Computed values

formula; space group; case; observed; theory; V/N [Å³ per atom]
CrB-type BNb; Cmcm; (010)-plane biaxial strain: +2%; unstrained BNb (Cmcm): volume = 11.39 Å³/atom (diffraction); PET-MAD-S 1.6 (machine-learned potential); 11.8
Sm3Cr4Ge4; Immm; -; -; PBE; 20.2
TiPtCoCu; Pmmm; -; -; MACE-MPA-0 (machine-learned potential); 13.3
CrFeH; Pmma; -; -; PET-MAD-S 1.6 (machine-learned potential); 7.7